1. tetragonal Zr<sub>2</sub>Al (space group I4/mcm, tetragonal), biaxially strained by +1% in the (001) plane: DFT (r2SCAN) unit-cell parameter a 6.886 Å, lattice parameter c 5.363 Å, calculated density 5.469 g/cc, average distance from each atom to its closest neighbor 2.854 Å, minimum first-shell distance around Zr 2.940 Å, d<sub>max</sub> from Zr to its first coordination shell 2.952 Å [measured: unstrained Zr2Al (I4/mcm): a = 6.854, c = 5.501 Å (powder, X-ray diffraction); unstrained Zr2Al (phase not stated): density 5.654 g/cm³ (X-ray density)]
2. hexagonal Al<sub>2</sub>SeS (space group P-6m2, hexagonal): PBE+D3(BJ) unit-cell parameter a 3.636 Å, lattice parameter c 15.99 Å, calculated density 2.994 g/cc, average distance from each atom to its closest neighbor 2.382 Å, minimum first-shell distance around Al 2.337 Å, d<sub>max</sub> from Al to its first coordination shell 2.570 Å
3. tetragonal BaNi<sub>2</sub>GeSn (space group I4mm, tetragonal): DFT (PBE) unit-cell parameter a 4.408 Å, lattice parameter c 11.51 Å, calculated density 6.623 g/cc, average distance from each atom to its closest neighbor 2.628 Å
4. tetragonal ScAg<sub>4</sub> (space group I4/m, tetragonal), under an applied pressure of 6 GPa: DFT (PBEsol) unit-cell parameter a 6.420 Å, lattice parameter c 3.975 Å, calculated density 9.659 g/cc, average distance from each atom to its closest neighbor 2.837 Å, minimum first-shell distance around Sc 2.844 Å, d<sub>max</sub> from Sc to its first coordination shell 2.871 Å [measured: ScAg4 (MoNi4 type (D1a), I4/m) at ambient pressure: a = 6.574, c = 4.069 Å (powder)]
5. orthorhombic MnFe<sub>2</sub>Pt<sub>4</sub>Ni<sub>5</sub> (space group Pmm2, orthorhombic), uniaxial strain ∥ [100]: +1.5%: DFT (PBEsol) unit-cell parameter a 3.719 Å, b lattice parameter 3.664 Å, lattice parameter c 11.00 Å, calculated density 13.75 g/cc, average distance from each atom to its closest neighbor 2.537 Å, minimum first-shell distance around Ni 2.428 Å
6. SrSnO3 (space group Imma), +1.6% uniaxial strain along [100]: DFT (PBE) unit-cell parameter a 5.885 Å, b lattice parameter 8.134 Å, lattice parameter c 5.815 Å, calculated density 6.069 g/cc, average distance from each atom to its closest neighbor 2.175 Å, minimum first-shell distance around O 2.086 Å [measured: unstrained SrSnO3 (orthorhombic, Pnma): density 6.56 g/cm³ (powder, X-ray density)]
7. GaB3N3As (space group Cm): rev-vdW-DF2 unit-cell parameter a 14.11 Å, b lattice parameter 2.851 Å, lattice parameter c 5.093 Å, calculated density 3.745 g/cc, average distance from each atom to its closest neighbor 1.571 Å, lattice angle β of the conventional cell 108.5 deg
8. tetragonal CsLiWO<sub>4</sub> (space group I-4, tetragonal): DFT (PBE) unit-cell parameter a 5.996 Å, lattice parameter c 8.394 Å, calculated density 4.266 g/cc, average distance from each atom to its closest neighbor 2.023 Å
9. hexagonal MoSSe (space group P-6m2, hexagonal): PBE+D3(BJ) unit-cell parameter a 3.209 Å, lattice parameter c 12.39 Å, calculated density 6.223 g/cc, average distance from each atom to its closest neighbor 2.463 Å, minimum first-shell distance around S 2.414 Å, d<sub>max</sub> from S to its first coordination shell 2.414 Å
10. monoclinic YSc<sub>2</sub>N<sub>3</sub> (space group P2<sub>1</sub>/m, monoclinic): DFT (r2SCAN) unit-cell parameter a 5.694 Å, b lattice parameter 3.278 Å, lattice parameter c 8.027 Å, calculated density 4.896 g/cc, average distance from each atom to its closest neighbor 2.260 Å, lattice angle β of the conventional cell 90.00 deg
11. trigonal Ge<sub>2</sub>InSbTe<sub>5</sub> (space group P3m1, trigonal), uniaxial strain ∥ [1-100]: +3%: rVV10 unit-cell parameter a 4.405 Å, lattice parameter c 17.36 Å, calculated density 5.915 g/cc, average distance from each atom to its closest neighbor 2.962 Å, minimum first-shell distance around Sb 3.040 Å, d<sub>max</sub> from Sb to its first coordination shell 3.243 Å [measured: unstrained Ge2InSbTe5 (trigonal, P-3m1): density 6.4356 g/cm³ (X-ray density from lattice parameters)]
12. Cu3In2AlO6 (space group C2/m), +4.5% biaxial strain in the (010) plane: DFT (PBEsol) unit-cell parameter a 15.55 Å, b lattice parameter 3.018 Å, lattice parameter c 7.055 Å, calculated density 5.761 g/cc, average distance from each atom to its closest neighbor 1.966 Å, minimum first-shell distance around In 2.176 Å